Computed values

orthorhombic GeSe; rev-vdW-DF2; B_0 29 GPa; vs experiment: bulk modulus 37.9 GPa
ZnSnN2 in P3m1, in the ZnGeN2 lattice; rSCAN; calculated energy band gap 0.00 eV
CoRuSi2 in P4mm; PET-OMat-S (machine-learned potential); B_0 197 GPa
ScInAlN3 in P-3m1; DFT-PBE; hole effective mass (harmonic mean over directions) 0.675 m_e; Hill shear modulus 123.8 GPa; aggregate Young's modulus Y (VRH) 307.3 GPa; elastic stiffness coefficient c11 379.0 GPa; elastic stiffness coefficient c12 124.5 GPa